Computed values

Q: What does DFT (PBE) give for Si substituting for Hf in HfZrO4 (space group Cmmm) (1 in 4)?
A: The unit cell dimension a is 6.826 Å, the lattice parameter b is 6.805 Å, the cell parameter along the c axis is 3.187 Å, the mean dopant–neighbour distance over the 6 closest atoms is 1.879 Å and the ΔV/V (per-atom volumes) is -4.790 %.

Task: estimate the DFT (PBEsol) result for Sb substituting for Mn in MnSe (space group R-3m) (1 in 14).
Answer: unit cell dimension a 3.767 Å, cell parameter along the c axis 9.254 Å, mean dopant–neighbour distance over the 6 closest atoms 2.805 Å and ΔV/V (per-atom volumes) 2.101 %

Task: estimate the r2SCAN+rVV10 result for a freestanding sheet of alpha-Hg2MoO4 (number of layers: 2).
Answer: ionisation energy 7.08 eV

Q: What does DFT (PBE) give for Pt1 Sn4 (space group Ccce, orthorhombic)?
A: The volume is 24.7 Å^3/atom.
In experiments on it, the volume is 23.39 Å³/atom (diffraction).

Task: estimate the DFT (PBE) result for Al1 In1 O8 Sc2 Zn2 (space group Cm, monoclinic) (remark: doubtful: it includes the strain energy of another functional's geometry).
Answer: formation energy referenced to the R3m phases of ScZnInO4 and ScZnAlO4 -10.76 meV per atom

Q: What does LAK give for the (110) facet of 3C-SiC (hydrogen-terminated film, 20.1 Å thick)?
A: The ionisation energy is 5.34 eV.

Q: What does AM05 give for a germanium substitutional on nitrogen (GeN) (site 1 of 2) in β-Si3N4 (site fraction 1/16) (remark: doubtful)?
A: The net spin magnetic moment per cell is 0.500 Bohr magnetons and the maximum local spin moment is 0.081 Bohr magnetons.

Task: estimate the r2SCAN meta-GGA result for a neutral vacancy on the platinum sublattice (VPt) (site 2 of 3) in tetragonal Pt3Al (space group P4/mbm, tetragonal) (32 atoms per supercell).
Answer: electronic DOS in a window of about ±0.4 eV centered on the Fermi energy 0.531 states/eV per atom